compound & symmetry & system & method & remark & result & expt. \\
\hline
AlGa3S4Te2 & No. 8 & - & WC & - & cell volume per atom 25.3 A^3/atom & - \\
YIn2GaN4 & No. 156 & - & MS0 & - & m_h* (harmonic average over directions) 0.553 m_0 & - \\
Ti2MoNi & No. 225 & - & optB88-vdW+SOC & - & D(E) averaged from about 0.2 eV below to about 0.2 eV above E_F 0.566 states/eV per atom & - \\
ε-TiO & - & - & r²SCAN & - & cell volume per atom 10.3 A^3/atom & TiO (Fm-3m): volume = 9.11 Å³/atom (diffraction) \\
La2GaSe & No. 166 & - & LDA & - & cell volume per atom 28.0 A^3/atom & - \\
Ca4OS3 & No. 31 & - & r²SCAN & without LO-TO splitting & highest phonon wavenumber at q = 0 (without LO–TO splitting) 380 1/cm & - \\
RbAuS & No. 63 & - & PBEsol & - & formation energy from the elements -0.73 eV per atom & - \\
PtCd5 & No. 65 & on the lattice of PtAu5 & mBEEF & - & D(E) averaged from about 0.2 eV below to about 0.2 eV above E_F 0.223 states/eV per atom & - \\